{"compound": "hcp thulium", "space_group": "P63/mmc, no. 194", "method": "B3LYP", "Debye temperature [K]": 188, "expt.": "Debye temperature = 200 K (low-temperature limit)"}
{"compound": "fluorite CdF2", "space_group": "Fm-3m", "method": "B3LYP", "Debye temperature [K]": 310, "expt.": "Debye temperature = 337 K (fluorite, from elastic constants)"}
{"compound": "corundum-type titanium sesquioxide", "space_group": "R-3c, no. 167", "method": "HSEsol", "Debye temperature [K]": 696, "expt.": "Debye temperature = 674 K (calorimetric, specific heat)"}
{"compound": "L12 Rh3Zr", "method": "r2SCANh", "Debye temperature [K]": 464, "expt.": "Debye temperature = 436 K (calorimetric)"}
{"compound": "B2 cesium chloride", "method": "HSEsol", "Debye temperature [K]": 167, "expt.": "Debye temperature = 175 K"}
{"compound": "LiCa3OsO6", "space_group": "R-3c", "method": "r2SCANh", "Debye temperature [K]": 507}
{"compound": "c-silicon", "method": "B3LYP", "Debye temperature [K]": 668, "expt.": "Debye temperature = 645 K (compiled low-temperature limit)"}
{"compound": "FeTe2O5Br", "space_group": "P21/c, no. 14", "method": "r2SCAN0", "Debye temperature [K]": 250}
{"compound": "bismuth copper oxyselenide (BiCuOSe)", "space_group": "P4/nmm, no. 129", "method": "HSEsol", "Debye temperature [K]": 280, "expt.": "Debye temperature = 243 K (298 K, from elastic constants)"}
{"compound": "haydeeite (Cu3MgO6H6Cl2)", "method": "r2SCAN0", "Debye temperature [K]": 440}
{"compound": "nickel orthotellurate (Ni3TeO6)", "space_group": "R3, no. 146", "method": "B3LYP", "Debye temperature [K]": 543}
{"compound": "rock salt lithium chloride", "method": "HSEsol", "Debye temperature [K]": 439, "expt.": "Debye temperature = 422 K (calorimetric, low-temperature limit)"}
{"compound": "Sn5Ba", "space_group": "P6/mmm, no. 191", "method": "HSE06+D3", "Debye temperature [K]": 204, "expt.": "Debye temperature = 182.5 K (hexagonal, AlB2-derived variant, single crystal, calorimetric, relaxation heat capacity)"}
{"compound": "chromium metal (Cr)", "space_group": "Im-3m, no. 229", "method": "HSE", "Debye temperature [K]": 547, "expt.": "Debye temperature = 630 K (low-temperature value)"}
{"compound": "rock-salt RbCl", "space_group": "Fm-3m", "method": "B3LYP", "Debye temperature [K]": 170, "expt.": "Debye temperature = 165 K"}
{"compound": "calcium tungsten oxide (CaWO4)", "space_group": "I41/a, no. 88", "method": "PBE0", "Debye temperature [K]": 344, "expt.": "Debye temperature = 349.5 K (tetragonal, 293 K, from elastic constants, Hill average of single-crystal elastic constants)"}
{"compound": "tetradymite-type Sb2Te2Se", "method": "HSE06+D3", "Debye temperature [K]": 181}
{"compound": "stibnite antimony(III) sulfide", "space_group": "Pnma, no. 62", "method": "HSEsol", "Debye temperature [K]": 218, "expt.": "Debye temperature = 310 K (orthorhombic)"}
{"compound": "NiLuSi3", "space_group": "Cmmm, no. 65", "method": "HSE06+D3", "Debye temperature [K]": 515}
{"compound": "lithium hydride (LiH)", "space_group": "Fm-3m, no. 225", "method": "PBE0", "Debye temperature [K]": 1198, "expt.": "Debye temperature = 936 K (0 to 298 K, calorimetric, average over temperature range)"}
{"compound": "rock salt sodium fluoride", "space_group": "Fm-3m, no. 225", "method": "HSEsol", "Debye temperature [K]": 496, "expt.": "Debye temperature = 474.5 K (rock salt, from elastic constants)"}
{"compound": "AlB2-type magnesium diboride", "method": "r2SCANh", "Debye temperature [K]": 1071, "expt.": "Debye temperature = 750 K (AlB2 type, calorimetric, specific heat)"}
{"compound": "rock salt potassium bromide", "space_group": "Fm-3m, no. 225", "method": "PBE0", "Debye temperature [K]": 172, "expt.": "Debye temperature = 172 K (NaCl structure, 298 K, from elastic constants)"}
{"compound": "europium oxysulfate (Eu2O2(SO4))", "space_group": "C2/c, no. 15", "method": "PBE0", "Debye temperature [K]": 394, "expt.": "Debye temperature = 360 K (powder, calorimetric, common value for Y, La, Eu compounds, ±50 K)"}